DFT results

crystal  symmetry  system  expt.  functional  result
In3AlAs2Sb2  Pmm2  -  -  r2SCAN meta-GGA  G<sub>Hill</sub> 27.68 GPa; Young's modulus (Voigt–Reuss–Hill average) 70.79 GPa; Poisson's ratio (Voigt–Reuss–Hill average) 0.279; empirically estimated Vickers hardness 4.180 GPa; aggregate compressional wave velocity V<sub>P</sub> 4.145 km/s
tetragonal NiPd<sub>2</sub>CoFe<sub>4</sub>  I4/mmm, tetragonal  +2.4% equibiaxial strain in (001)  -  DFT (PBEsol)  cell volume per atom 12.3 A^3/atom
Pt4ZnO8  R-3m  -  -  CHGNet 0.3.0 (machine-learned potential)  cell volume per atom 13.0 A^3/atom
rhombohedral Ni<sub>3</sub>Fe<sub>2</sub>Mn<sub>2</sub>  R3m, rhombohedral  -  -  DFT (PBEsol)  lattice constant a 2.436 Å; lattice parameter c 42.28 Å; theoretical density 9.115 g/cm^3; average distance from each atom to its closest neighbor 2.412 Å; shortest Fe–X distance (X in the first shell) 2.358 Å; maximum distance from Fe to its first-shell neighbors 2.507 Å
thiourea (CH<sub>4</sub>N<sub>2</sub>S)  Pnma, orthorhombic  -  volume 11.27 Å³/atom (diffraction)  r2SCAN+D3(BJ)  cell volume per atom 10.4 A^3/atom
tetragonal Os<sub>2</sub>PO<sub>5</sub>  I4<sub>1</sub>/amd, tetragonal  -3% [001] uniaxial strain  -  optB88-vdW  calculated E<sub>g</sub> 0.00 eV
tetragonal AlGaPd<sub>2</sub>Co<sub>2</sub>Ti<sub>2</sub>  P-4m2, tetragonal  -  -  r2SCAN meta-GGA  average DOS within approximately ±0.2 eV of the Fermi level 0.351 states/eV per atom; spin polarisation near the Fermi level 48.10 %; highest spin moment of any atom 1.636 μ_B
tetragonal Al<sub>2</sub>Co<sub>2</sub>Ir<sub>2</sub>CuHf  P-4m2, tetragonal  -  -  DFT (PBEsol)  theoretical density 12.53 g/cm^3; average distance from each atom to its closest neighbor 2.558 Å; lattice constant a 4.200 Å; lattice parameter c 5.999 Å; average Cu-site bond length (8 nearest neighbors) 2.539 Å